Computed values

PBEsol run on HfPdNiCu in Pmmm finished: atomic volume = 14.0 Å³/atom
PBEsol+DMFT run on ZrNbAl₄ in F-43m, +0.5% biaxial strain in the (001) plane finished: largest long-lived d-shell local moment in the paramagnetic state = 0.077 μ_B, maximum short-time (τ = 0) d-shell moment = 1.748 μ_B, m*/m_band = 1.044
rVV10 run on GeSn₂Se₆ in C2/m finished: atomic volume = 25.8 Å³/atom
rigid-ion Morse (force field) run on γ-dinickel orthosilicate, +1.6% biaxial strain in the (110) plane (remark: without LO-TO splitting) finished: highest optical phonon frequency at Γ = 870 cm-1 [measured: unstrained Ni2SiO4 (spinel, Fd-3m): highest zone-centre phonon 849 cm⁻¹ (Raman)]
LDA run on Cu₂InAlO₄ in P2/m finished: computed band gap = 1.26 eV
PBEsol run on Sc₄RuIr₃ in I4/mmm finished: heat of formation = -0.92 eV/atom
PBEsol run on SrSiAs₂ in I-42d finished: hole effective mass mh* harmonically averaged over directions = 0.230 mₑ, arithmetic mean of the Voigt and Reuss shear moduli = 19.99 GPa, Hill-averaged Young's modulus = 52.81 GPa, second-order elastic constant C11 = 114.8 GPa, second-order elastic constant C12 = 48.27 GPa
HSE06 run on ScPdGa in P-6m2 finished: atomic volume = 17.4 Å³/atom
PET-MAD-S 1.6 (machine-learned potential) run on Ti5Mo in P4/mmm finished: heat of formation = 0.01 eV/atom
LAK run on FePd in Fddd finished: computed band gap = 0.00 eV
HSE06 run on TaNb2Mo3 in Cmmm finished: density of states within about 0.2 eV of the Fermi energy = 0.534 states/eV per atom
SevenNet-l3i5 (machine-learned potential) run on Ti₄C₂PS in P-6m2 (remark: without LO-TO splitting) finished: highest optical phonon frequency at Γ = 590 cm-1